PET-OMat-S (machine-learned potential) predicts that CaAuGe (P-6m2) (on the lattice of BaAuGe) (remark: without LO-TO splitting) has a top zone-centre optical mode of 166 cm⁻¹. DFT-HSE06 predicts that VMo (P4/mmm) (3 + 3 superlattice) has a volume per atom of 14.2 Å³/atom. PET-OMAD-S (machine-learned potential) predicts that KBiSSe (R3m) has a bulk modulus of 36 GPa. SCAN+rVV10 gives ruthenium nickel silicide (Ru3NiSi2) (P-4m2) a density of electronic states g(E) within roughly 0.2 eV on either side of the Fermi level of 0.958 states/eV per atom. DFT-r2SCAN gives CaMg5Ge2O2 (Imm2) an E_f of -1.26 eV per atom. DFT-PBEsol predicts that intermetallic Rh3AuZn2 (P4/mmm) has a volume per atom of 13.9 Å³/atom. DFT-PBEsol gives Fr2ZnF4 (I4/mmm) an E_f of -2.53 eV per atom. PET-MAD-S 1.6+D3(BJ) (machine-learned potential) predicts that nitrogen dioxide (Im-3) (under 4 GPa) (remark: without LO-TO splitting) has a top zone-centre optical mode of 1806 cm⁻¹. When NO2 (Im-3) at ambient pressure is measured, the highest zone-centre phonon is 1724 cm⁻¹ (Raman). r2SCAN+rVV10 predicts that TeSe2 (R-3m) has a calculated band gap of 0.22 eV. DFT-r2SCAN predicts that InAlBAs3 (Pmn21) has a reciprocal of the direction-averaged inverse hole effective mass of 0.156 m_e. BEEF-vdW predicts that RbMgSbI6 (P312) has a softest optical mode frequency at q = 0 (negative if unstable) of 23.16 cm⁻¹. DFT (LDA) gives intermetallic YZrCu2Al2 (P-6m2) a density of electronic states g(E) within roughly 0.2 eV on either side of the Fermi level of 0.806 states/eV per atom. revPBE0 predicts that lanthanum silver oxide (LaAgO3) (Ama2) has a calculated band gap of 3.57 eV. DFT-r2SCAN gives Nb2MoZn (P4/mmm) (-0.75% uniaxial strain along [110]) an a of 3.272 Å, a c of 6.112 Å, a theoretical density of 8.808 g/cm3, a ⟨dNN⟩ of 2.759 Å, a minimum first-shell distance around Mo of 2.753 Å and a distance from Mo to its farthest first-shell neighbor of 3.272 Å. r2SCAN0 gives SnGe3Si6 (R3m) ((0001) biaxial strain, ε∥ = +2.4%, ε⊥ = 0) a calculated minimum direct band gap of 1.439 eV, a total energy per atom referenced to zero strain of 16.76 meV per atom and a mean biaxial stress (tension positive) of 4.833 GPa. DFT-PBEsol predicts that CsMgAs (C2/m) has a reciprocal of the direction-averaged inverse hole effective mass of 0.305 m_e.